At the SevenNet-l3i5 (machine-learned potential) level, PbCaO2S [P4mm, #99] (remark: without LO-TO splitting) shows a top zone-centre optical mode of 446 cm-1. At the vdW-DF2 level, MoWTa2P4 [P-6m2, #187] shows a density of states within about 0.2 eV of the Fermi energy of 0.521 states/eV per atom. According to LDA, ScYAl2N4 [P2/m] has a computed lowest direct bandgap of 0.536 eV. At the HSE06 level, GaRb2F5 [P4/mmm, #123] shows a volume of 19.4 Å^3/atom. At the revM11 level, In6P5Sb [P3m1] shows a computed Eg of 4.09 eV. In experiments on In6P5Sb (alloy, F-43m), the band gap is 1.03 eV (film, 10 K, fit to optical absorption spectrum). At the r2SCAN+rVV10 level, In2IClBr4 [P1, #1] (remark: doubtful) shows a hole eff. mass (directional harmonic avg.) of 1.531 m0. According to HSE06, Cr2Pt [Fd-3m] has a density of states within about 0.2 eV of the Fermi energy of 0.811 states/eV per atom, an isotropic shear modulus μ (Hill approximation) of 90.26 GPa, a Hill Young's modulus EH of 244.6 GPa, an elastic constant C11 of 436.6 GPa, an elastic constant C12 of 202.9 GPa and an elastic constant C44 of 75.88 GPa. At the SevenNet-l3i5 (machine-learned potential) level, Sc3CuO [Pm-3m] shows a lowest q = 0 optical phonon frequency ν_opt (minus sign if imaginary) of 57.98 cm-1.